DFT results

Within PBEsol, CdZnSSe in Pmm2 is found to have a d_max from Se to its first coordination shell of 2.610 angstrom. Within PBE+D3(BJ), antimony selenobromide (SbSeBr) in No. 62 (on the lattice of SbSBr) is found to have a ⟨dNN⟩ of 2.755 angstrom and an average Se-site bond length (3 nearest neighbors) of 2.717 angstrom. MnH2O2 in No. 164 (on the lattice of MgH2O2) was studied in LDA (remark: doubtful), where its effective mass of electrons equals 1.16 m₀. 2H-WSe2 in P63/mmc (-1% uniaxial strain along [1-100]) was studied in PBE+D3(BJ) (remark: doubtful), where its effective mass of electrons equals 0.43 m₀. Ba3ZrTi2O9 in Pmm2 (+3.6% biaxial strain in the (001) plane, other dimensions held) was studied in PBE, where its energy relative to the unstrained structure equals 35.18 meV per atom and its average in-plane normal stress (+ tensile, − compressive) equals 10.51 GPa. hcp hafnium (at 3 GPa) was studied in PBE, where its mean atomic volume equals 22 Å^3/atom. Experiment gives Hf (P63/mmc) at ambient pressure a volume of 22.38 Å³/atom (diffraction). Within PBEsol, LaPrCl6 in No. 174 (+1.6% biaxial strain in the (0001) plane) is found to have a mean atomic volume of 26 Å^3/atom. Within PBE, CsCrP2Se7 in No. 5 (+1% uniaxial strain along [100]) is found to have a mean atomic volume of 32 Å^3/atom. Al4PAs3 in No. 215 was studied in PET-OMat-S (machine-learned potential), where its mean atomic volume equals 23 Å^3/atom. Within rev-vdW-DF2, MoVTe4 in No. 187 (-0.75% biaxial strain in the (0001) plane) is found to have a mean atomic volume of 25 Å^3/atom. Within PBE, Al2PAs in No. 160 (+1% biaxial strain in the (0001) plane) is found to have a mean atomic volume of 23 Å^3/atom. cadmium hafnate (CdHfO3) in No. 12 was studied in PBEsol, where its density equals 8.295 g/cm³, its unit-cell parameter b equals 3.255 angstrom, its unit cell dimension c equals 7.248 angstrom and its conventional unit-cell parameter β equals 106.7 deg. Within PBE, LiMn2Te4 in No. 227 (spins alternating (001) planes) is found to have a magnetic moment per atom of 0.0 Bohr magnetons per atom. Within PBEsol, Na2CoNiO4 in P-3m1 is found to have a magnetic moment per atom of 0.1 Bohr magnetons per atom. Hf2ZrSnO8 in No. 160 was studied in HSE06, where its calculated direct band gap equals 4.524 eV. Cu2CN2 in No. 139 (-0.75% biaxial strain in the (100) plane) was studied in PBEsol (remark: doubtful), where its average high-frequency dielectric constant equals 6.703 and its orientationally averaged refractive index in the long-wavelength limit equals 2.589. marcasite-type ruthenium diantimonide in No. 58 (+1% biaxial strain in the (001) plane) was studied in r²SCAN, where its lowest optical phonon frequency at Γ (imaginary shown as negative) equals 92.09 cm-1. Within PBEsol, SrCaSn2O6 in No. 123 is found to have a stiffness matrix element C33 of 316.2 GPa, a stiffness matrix element C44 of 72.23 GPa, an isotropic Poisson ratio (VRH) of 0.266, a polycrystalline longitudinal sound velocity of 6.922 km s⁻¹, an aggregate shear-wave velocity VS of 3.909 km s⁻¹ and a Debye temperature derived from elastic moduli of 548.1 K. Within PBE, PtNiSi2 in No. 31 (+1.12% shear strain between [010] and [100]) is found to have a calculated bandgap of 0.0 eV. barium tetrafluorostannate (BaSnF4) in No. 166 (on the lattice of SrSnF4) was studied in HSE06@PBE, where its calculated bandgap equals 4.5 eV. Within PBEsol, PbGeCSi in No. 6 (+1.5% biaxial strain in the (001) plane) is found to have an energy relative to the unstrained structure of 2.989 meV per atom and an average in-plane normal stress (+ tensile, − compressive) of 1.440 GPa. Within PBE, Ta2W3NbC6 in Cm is found to have a density of electronic states g(E) within roughly 0.4 eV on either side of the Fermi level of 0.499 states/eV per atom. zincblende cadmium sulfide (-0.75% biaxial strain in the (110) plane) was studied in PBE, where its calculated bandgap equals 1.1 eV. Experiment gives unstrained CdS (sphalerite, F-43m) a band gap of 2.42 eV (298 K). PdPtCo2O4 in No. 12 (+2% biaxial strain in the (010) plane, other dimensions held) was studied in vdW-DF-cx, where its density of electronic states g(E) within roughly 0.2 eV on either side of the Fermi level equals 0.229 states/eV per atom. Sc2InGaO6 in No. 164 was studied in B3LYP, where its calculated direct band gap equals 3.834 eV. Within PET-OMat-S (machine-learned potential), IrCoAl2 in Fm-3m is found to have a mean atomic volume of 13 Å^3/atom. germanium monosulfide (GeS) in No. 160 was studied in rev-vdW-DF2, where its calculated direct band gap equals 0.448 eV. As measured, GeS (Pnma) has a smallest direct gap of 1.6 eV (single crystal, room-temperature absorption). gamma-silicon nitride was studied in PBEsol, where its heat of formation equals -1.1 eV/atom. Experiment gives it a formation enthalpy of -776 kJ/mol (powder, oxide melt drop solution calorimetry). Within PBE+D3(BJ), BiVS4 in No. 187 (+1.2% uniaxial strain along [1-100]) is found to have a mean atomic volume of 20 Å^3/atom. pyrite-type SnO2 in Pa-3 was studied in CHGNet 0.3.0 (machine-learned potential), where its mean atomic volume equals 12 Å^3/atom. Experiment gives SnO2 (P42/mnm) a volume of 11.91 Å³/atom (diffraction). Within PBE, β-gallium nitride is found to have an ε(0) of 11. In the lab, GaN (F-43m) shows a static permittivity of 9.3 (zincblende). Within RPBE, PdNiGe2 in No. 26 (remark: doubtful: it includes the strain energy of another functional's geometry) is found to have a heat of formation of -0.2 eV/atom.